{"compound": "BiMgO3", "space_group": "R3, no. 146", "method": "r²SCAN+rVV10", "G-modulus [GPa]": 60, "modulus of elasticity in tension [GPa]": 155}
{"compound": "Ca7NbO32Sn16", "space_group": "Cm, no. 8", "method": "DFT-r2SCAN", "volume per atom [Å^3/atom]": 15.2}
{"compound": "CaFe2O4-type O4SrY2", "system": "ion: H, by: interstitial, directions: 3", "method": "a learned potential (on structures that it relaxed and DFT didn't)", "remark": "here with no correction for the supercell's size", "3D migration barrier of interstitial H (machine-learning potential) [eV]": 0.882}
{"compound": "BaCu2S4Sn", "space_group": "P3_121, no. 152", "method": "DFT-HSE06", "calculated smallest direct gap [eV]": 1.65, "measured": "band gap = 1.96 eV (powder)"}
{"compound": "Te3Tl2Zr", "space_group": "P2_1/m, no. 11", "method": "DFT-r2SCAN", "magnetic moment [Bohr magnetons per atom]": 0.00}
{"compound": "Ho5Tl4", "space_group": "P63/mcm", "method": "DFT-PBEsol", "compression modulus [GPa]": 64}
{"compound": "GaPtZn", "space_group": "P4_2/mmc, no. 131", "system": "neutral Zn vacancy (VZn), Zn-rich", "method": "DFT-r2SCAN", "E_f [eV]": 1.51}
{"compound": "CsBaFe4As4", "space_group": "Cmmm", "method": "DFT-r2SCAN", "magnetic moment [Bohr magnetons per atom]": 0.00}
{"compound": "CNb4Zn2", "space_group": "Fd-3m, no. 227", "method": "DFT-r2SCAN", "magnetic moment [Bohr magnetons per atom]": 0.00}
{"compound": "L10 MnPd", "space_group": "P4/mmm, no. 123", "method": "DFT-r2SCAN", "G-modulus [GPa]": 74, "modulus of elasticity in tension [GPa]": 188}
{"compound": "Al2Mg6Sr", "space_group": "P4/mmm, no. 123", "method": "r²SCAN+rVV10", "ρ_calc [g/cm^3]": 2.19, "formation energy with respect to competing phases [meV per atom]": 18, "cohesive energy (E_coh) [eV/atom]": 2.34, "total DOS at the Fermi energy [per eV per atom]": 0.35}
{"compound": "ordered Hg0.8Cd0.2Se", "space_group": "I-4m2, no. 119", "system": "face: (1 1 0)", "method": "r²SCAN+rVV10", "area-weighted mean surface energy from the Wulff construction [J m-2]": 0.32, "largest {hkl} Wulff area fraction [%]": 39, "flatness of the Wulff polyhedron": 1.36, "elongation of the equilibrium crystal habit": 1, "ECS sphericity": 0.90, "formation energy E_f of 5 nm NPs [eV/atom]": -0.249}
{"compound": "BiCsF6", "space_group": "R-3, no. 148", "method": "DFT-r2SCAN", "volume per atom [Å^3/atom]": 18.8, "measured": "volume = 18.78 Å³/atom (diffraction)"}
{"compound": "Ba2Cd12Li5", "space_group": "R-3m, no. 166", "method": "r²SCAN+rVV10", "magnetic moment [Bohr magnetons per atom]": 0.00}
{"compound": "Co5Ni4", "space_group": "I4/mmm, no. 139", "system": "(301) surface plane", "method": "DFT-r2SCAN", "surface formation energy [J m-2]": 2.27}
{"compound": "La10Sb3Te3", "space_group": "P-62m, no. 189", "method": "r²SCAN+rVV10", "ρ_calc [g/cm^3]": 6.87, "formation energy with respect to competing phases [meV per atom]": 31, "cohesive energy (E_coh) [eV/atom]": 4.91, "total DOS at the Fermi energy [per eV per atom]": 0.70}
{"compound": "C2N4Ti9", "space_group": "P-3c1, no. 165", "system": "(11-26) surface plane", "method": "DFT-PBEsol", "work function Φ [eV]": 3.43}
{"compound": "S4Sc3", "space_group": "I4/mmm, no. 139", "method": "DFT-r2SCAN", "elongation of the equilibrium crystal habit": 1.36, "flatness of the Wulff polyhedron": 1, "largest {hkl} Wulff area fraction [%]": 72, "area-weighted mean surface energy from the Wulff construction [J m-2]": 0.58, "formation energy E_f of 5 nm NPs [eV/atom]": -2.064, "ECS sphericity": 0.80}
{"compound": "ThW2Si2C", "space_group": "P4/mmm", "method": "r²SCAN+rVV10", "magnetic moment [Bohr magnetons per atom]": 0.00}
{"compound": "ordered Sn0.25Ge0.5Si0.25", "space_group": "I-42d, no. 122", "method": "r²SCAN+rVV10", "ρ_calc [g/cm^3]": 4.97, "formation energy with respect to competing phases [meV per atom]": 35, "cohesive energy (E_coh) [eV/atom]": 4.07}
{"compound": "Ni2Si2Tb", "space_group": "I4/mmm, no. 139", "method": "DFT-r2SCAN", "remark": "4f levels left out", "calculated band-gap energy [eV]": 0.00}
{"compound": "Ce2O2Tl", "space_group": "I4/mmm, no. 139", "method": "r²SCAN+rVV10", "ΔH_f [eV/atom]": -2.61}
{"compound": "O4SnTi", "space_group": "Cmmm, no. 65", "method": "DFT-r2SCAN", "ρ_calc [g/cm^3]": 5.67, "formation energy with respect to competing phases [meV per atom]": 25, "cohesive energy (E_coh) [eV/atom]": 5.76}
{"compound": "Co21Al2B6", "space_group": "Fm-3m", "system": "(110) surface", "method": "DFT-r2SCAN", "surface formation energy [J m-2]": 2.59}
{"compound": "La5RhBi2", "space_group": "Pnma", "system": "(001) surface", "method": "r²SCAN+rVV10", "work function Φ [eV]": 2.80}
{"compound": "rocksalt CMg", "method": "DFT-r2SCAN", "volume per atom [Å^3/atom]": 12.4}
{"compound": "V3AlC2", "space_group": "P63/mmc", "method": "DFT-r2SCAN", "compression modulus [GPa]": 211}
{"compound": "Cr7Mn16O32Rh", "space_group": "P-1, no. 2", "method": "DFT-HSE06", "volume per atom [Å^3/atom]": 10.9}
{"compound": "Au2InGa2", "space_group": "P63/mmc", "system": "neutral Ga vacancy", "method": "DFT-r2SCAN", "net magnetic moment of the vacancy supercell relative to the pristine supercell [μB]": 0.00}
{"compound": "AuLa4Te3", "space_group": "Pm-3m, no. 221", "method": "r²SCAN+rVV10", "ρ_calc [g/cm^3]": 7.16, "formation energy with respect to competing phases [meV per atom]": 59, "cohesive energy (E_coh) [eV/atom]": 5.07, "total DOS at the Fermi energy [per eV per atom]": 1.18}
{"compound": "Cu2ZnSnTeSe3", "space_group": "P1", "method": "r²SCAN+rVV10", "compression modulus [GPa]": 64}
{"compound": "Zn2SnO4", "space_group": "R-3", "method": "r²SCAN+rVV10", "magnetic moment [Bohr magnetons per atom]": 0.00}